{"compound": "wurtzite beryllium oxide", "method": "HSE06", "computed widest gap near the Fermi level [eV]": 9.627, "computed gap between filled and empty levels [eV]": 9.627, "lab value": "band gap 10.59 eV (ground-state structure, not zinc-blende; at Γ)"}
{"compound": "alpha-PbO2-type GeO2", "space_group": "Pbcn", "system": "Bi substituting for Ge, 1 in 8", "method": "WC", "computed widest gap near the Fermi level [eV]": 0.986, "computed gap between filled and empty levels [eV]": 0.000, "lab value": "undoped GeO2 (rutile, P42/mnm): band gap 4.68 eV (10 K, optical absorption)"}
{"compound": "MgAl2O4 spinel", "space_group": "Fd-3m", "system": "Te substituting for Mg, 1 in 8", "method": "HSEsol", "computed widest gap near the Fermi level [eV]": 3.292, "computed gap between filled and empty levels [eV]": 3.292}
{"compound": "Cd5Zn3S8", "space_group": "P3m1, #156", "system": "cadmium-site indium (InCd) (site 2 of 5), 1 out of 15", "method": "HSE06", "computed widest gap near the Fermi level [eV]": 1.792, "computed gap between filled and empty levels [eV]": 0.000}